Fe<sub>2</sub>NbC<sub>2</sub> [#164] (double counting: fixed, bands: pbesol, kelvin: 600) was studied in PBEsol+DMFT at 600 K with a fixed double counting, paramagnetic, where its PM-state E<sub>gap</sub> (DMFT) equals 0.0 eV, its mass renormalisation factor within DMFT equals 1.66, its DMFT-calculated electronic heat capacity coefficient per f.u. equals 21.7 mJ/(mol K²), its maximum persistent local moment μ<sub>loc</sub> (one Cartesian component, paramagnetic DMFT) equals 0.58 μ_B and its largest instantaneous local magnetic moment along one axis from DMFT equals 1.85 μ_B.
Within r2SCAN meta-GGA, VRu<sub>3</sub>TiSr<sub>6</sub>O<sub>18</sub> [#146] is found to have an E<sub>form</sub> of -2.50 eV atom⁻¹.
Within r2SCAN meta-GGA, FeYGeH [#129] is found to have a total magnetic moment per atom of 0.00 μ_B/atom.
Within r2SCAN meta-GGA, Cu2TiO5 [C2/m] is found to have a ρ<sub>calc</sub> of 4.89 g/cc, an energy relative to competing phases of 127 meV atom⁻¹ and a cohesive energy per atom of 4.85 eV atom⁻¹.
As measured, FeInO3 (P63/mmc) has a volume of 11.67 Å³/atom (296 K, diffraction). Within r2SCAN+U, FeInO3 [R3m] is found to have a V/N of 11.8 Å³ per atom.
Ni<sub>5</sub>Ca<sub>6</sub>LiN<sub>6</sub> [#10] was studied in r2SCAN meta-GGA, where its total magnetic moment per atom equals 0.00 μ_B/atom.
Within r2SCAN meta-GGA, MnNbB<sub>2</sub> [#62] is found to have an E<sub>form</sub> of -0.57 eV atom⁻¹.
Co4NiPt3 [I4/mmm] was studied in r2SCAN meta-GGA, where its B<sub>0</sub> equals 224 GPa.
Measurements on SiO2 (amorphous, fused silica) find a band gap of 9.0 eV (298 K). β-cristobalite SiO<sub>2</sub> [#122] was studied in PBE0, where its calculated band gap equals 8.36 eV.
A (312)-oriented surface of Au<sub>3</sub>Os<sub>5</sub>Ta<sub>24</sub> [#204] was studied in r2SCAN meta-GGA, where its surface energy equals 3.07 J m⁻².
FeLi<sub>3</sub>N<sub>2</sub> [#64] was studied in r2SCAN meta-GGA, where its largest local moment equals 3.15 μ_B, its volume magnetization μ<sub>0M</sub> equals 0.00 T and its E(lowest non-FM order) − E(FM) equals -679 meV per magnetic atom.
VCrTe<sub>4</sub> [#14] was studied in r2SCAN+rVV10, where its total magnetic moment per atom equals 0.86 μ_B/atom.